First-principles data

With PET-MAD-S 1.6 (machine-learned potential), we obtain for ZrOSe [P4/nmm] an atomic volume of 15.1 Å^3/atom. Calculations on CuNiPdHf [Pmmm] with MS-PBEl yield a calculated electronic band gap of 0.00 eV. With r2SCAN meta-GGA, we obtain for AlGa$_6$LaN$_8$ [P-42m] an electron band mass of 0.21 mₑ. With r2SCAN meta-GGA, we obtain for Rb$_2$GeSeTe [P2$_1$/m] a unit-cell parameter a of 9.139 Å, a length of lattice vector b of 4.428 Å, a unit-cell edge length c of 10.26 Å, a mass per unit volume of 3.682 g/cm3, an average nearest-neighbor distance of 2.896 Å and a lattice angle β of the conventional cell of 102.2 deg. Calculations on MgCa$_5$ [P-6m2] with DFT (PBEsol) yield a ρλ along the c-axis of 15.07 10⁻¹⁶ Ω m². With DFT (PBEsol), we obtain for Sn$_2$AuCo [P-3m1] a DOS near E$_F$ (about ±0.2 eV) of 0.562 states/eV per atom, an avg. Fermi velocity v$_F$ of 6.101 10⁵ m/s, a G$_{Hill}$ of 48.04 GPa, a VRH-averaged elastic modulus E of 127.2 GPa, an elastic constant C$_{11}$ of 168.6 GPa and an elastic constant C$_{12}$ of 97.02 GPa. Calculations on BiAlO$_3$ [C2/m] (biaxial ε$_∥$ = +2%, (001) plane) with evGW0@r2SCAN yield a calculated electronic band gap of 4.23 eV. Calculations on NbTaAsP [Pmm2] (biaxial ε$_∥$ = -3%, (001) plane) with DFT (PBEsol) (remark: without LO-TO splitting) yield a highest Γ-point phonon frequency of 400 cm^-1. Calculations on GaS [Pnnm] with DFT (PBEsol) yield a mass per unit volume of 4.221 g/cm3 and a unit-cell edge length c of 3.638 Å. In the lab, GaS (hexagonal (lamellar), P63/mmc) shows a density of 3.86 g/cm³. Calculations on PbSrTl$_2$Br$_6$ [R3] with BEEF-vdW yield an atomic volume of 41.5 Å^3/atom. Calculations on skippenite (Bi$_2$Se$_2$Te) [R-3m] with DFT-LDA (remark: without LO-TO splitting) yield a highest Γ-point phonon frequency of 168 cm^-1. Experiment gives it a highest zone-centre phonon of 159 cm⁻¹ (rhombohedral tetradymite-type, 300 K, polarised micro-Raman). With r2SCAN+D3(BJ), we obtain for In3O2 [R-3m] a calculated electronic band gap of 0.00 eV. Calculations on PbLu$_2$F$_2$ [R-3m] with rVV10 yield a formation enthalpy of -1.96 eV/atom. With DFT-LDA, we obtain for InGaAl4Te6 [Cm] an electron band mass of 0.23 mₑ. Calculations on Al$_2$BaO$_4$ [P6$_3$22] with DFT-LDA yield a formation enthalpy of -3.42 eV/atom. Experiment gives Al2BaO4 (P63) a formation enthalpy of -557.88 kcal/mol, or -3.456 eV/atom (298 K). With r2SCAN meta-GGA, we obtain for Cd4SSe2Te [C2/m] a mean bond length between the Cd site and its 6 nearest neighbours of 2.875 Å. With PET-MAD-S 1.6 (machine-learned potential), we obtain for Ag$_2$Ti [P4/nmm] a lowest optical phonon frequency at Γ (imaginary shown as negative) of 69.19 cm^-1. With DFT (PBEsol), we obtain for Al$_3$GaN$_3$P [Amm2] a formation enthalpy of -0.84 eV/atom. Calculations on HfNa$_2$BaSe$_3$S [Cm] with DD-RSH-CAM yield a calculated electronic band gap of 3.56 eV. Calculations on IrPdGeSi [P4mm] with DFT (PBEsol) (remark: without LO-TO splitting) yield a highest Γ-point phonon frequency of 368 cm^-1. Calculations on ordered Cs$_{0.75}$K$_{0.25}$I [Cmmm] with r2SCAN+D4 yield an average ε$_∞$ of 2.679 and a long-wavelength index of refraction (isotropic average) of 1.637. Calculations on FeRb$_2$Br$_4$ [I4/mmm] with HSE06 hybrid DFT (remark: not the ground state) yield an atomic volume of 34.7 Å^3/atom. With DFT (PBEsol), we obtain for Cs4KCuO2S [P4/mmm] an electron band mass of 0.51 mₑ. Calculations on Ru3RhSn8 [P422] with DFT (PBEsol) yield a lowest optical phonon frequency at Γ (imaginary shown as negative) of 41.53 cm^-1.